Calculated properties

1. CoGe2 (space group Cmce): DFT (r2SCAN) density 8.00 g/cm³, energy above competing phases 60 meV/atom, cohesive energy 4.17 eV/atom, states at Fermi level 0.33 per eV per atom [lab value: CoGe2 (face-centered orthorhombic): density 7.5 g/cm³]
2. Cd1 O1 (space group F-43m, no. 216): r2SCAN, Reuss's bound at 300 K Reuss bulk modulus at 300 K by r2SCAN 106.4 GPa [lab value: Cd1 O1 (monteponite, Fm-3m): bulk modulus 148 GPa (isothermal)]
3. O2 Si1 (space group Cc, no. 9): DFT (r2SCAN) formation energy -3.0 eV per atom [lab value: formation enthalpy -907.4 kJ/mol, or -3.135 eV/atom (298.15 K, assessed thermochemical data)]
4. Rb2BrCl5 (space group Pmc21): r2SCAN+rVV10 density 3.00 g/cm³, energy above competing phases -7 meV/atom, cohesive energy 2.51 eV/atom
5. Be2 Zr1 (space group P6/mmm, no. 191), compare: mixture: DFT (LDA) computed band gap in LDA 0.00 eV
6. Ba2 C6 F5 Sr1 (space group P3m1, no. 156): DFT (r2SCAN) density 4.74 g/cm³, energy above competing phases 46 meV/atom, cohesive energy 6.24 eV/atom, states at Fermi level 0.12 per eV per atom
7. MgPdS2 (space group C2/m): DFT (LDA) shear modulus 28 GPa, Young's modulus 76 GPa
8. B1 Co1 (space group Pnma, no. 62), (210) surface, treated as non-magnetic: DFT (r2SCAN) surface energy 2.4 J/m²
9. Mg4VO5 (space group I4/m): r2SCAN+U largest atomic moment 2.20 μB, magnetisation 0.00 T, lead of parallel spins over the best other order -41 meV per magnetic atom
10. Ba1 Bi2 O4 (space group C2/m, no. 12): DFT (r2SCAN) electronic permittivity 4.69
11. In2 N1 Sc2 (space group R-3m, no. 166): phonons alone in r2SCAN, at 300 K mean free path of electrons at 300 K in r2SCAN, with any correction for spin-orbit coupling 6.6 nm, phonon-limited resistivity at 300 K 21.91 μΩ cm
12. B2 Lu1 O6 V1 (space group R-3, no. 148), temperature: 300, grain: 50, mass of: Lu, mass: 88.9: Boltzmann equation in PET-OMat, on a structure that the potential relaxed and DFT didn't, with Lu's mass set to 88.9 mean width of the phonons, as a share of their frequency, at 300 K by the Boltzmann equation in a learned potential, with one element's mass changed 1.33 %, share of the lattice thermal conductivity that is tunnelling between modes at 300 K by the Boltzmann equation in a learned potential, with one element's mass changed 3.50 %, share of the heat-carrying phonons' scattering that is by four-phonon collisions at 300 K by the Boltzmann equation in a learned potential, with one element's mass changed 4.3 %, free path beyond which half of the heat is carried at 300 K by the Boltzmann equation in a learned potential, with one element's mass changed 41.3 nm
13. zircon-type YAsO4 (space group I41/amd, no. 141): fully quasi-harmonic phonons in HSE06 (with r2SCAN's k-mesh correction) mean linear thermal expansion at 300 K in the full quasi-harmonic approximation by HSE06 4.4 10⁻⁶/K
14. Ga2 Te5 (space group P21/c, no. 14): strained cells' levels (r2SCAN, without spin-orbit coupling) holes' deformation potential 2.4 eV
15. C1 Ca1 N2 Nb2 (space group R-3m, no. 166): DFT (r2SCAN) formation energy -1.1 eV per atom
16. Ag2 Mg1 Te2 (space group P-3m1, no. 164): DD-r2SCANH with spin-orbit coupling excess of the least direct gap over the band gap by DD-r2SCANH 0.08 eV